DFT results

monoclinic Ga4AlPN3Sb (space group Cm) by r2SCAN -> volume 15.4 Å³ per atom
monoclinic SbTe3Se2 (space group Pm) by r2SCAN -> volume 30.7 Å³ per atom
tetragonal NbSiSe (space group P4/nmm) by rVV10 -> volume 19.1 Å³ per atom
orthorhombic ScBr2I (space group Cmcm) by r2SCAN -> volume 34.1 Å³ per atom
rhombohedral PbSnTe2 (space group R3m), +2.4% uniaxial strain along [1-100] by LDA -> volume 32.7 Å³ per atom
monoclinic LuAlNb2O8 (space group Cm) by SevenNet-l3i5 (machine-learned potential) -> volume 13.8 Å³ per atom
L12 TaIr3 by LDA -> volume 14.4 Å³ per atom [experimental value: volume = 14.67 Å³/atom (diffraction)]
tetragonal W2IrRu (space group I4/mmm) by PBEsol -> volume 14.6 Å³ per atom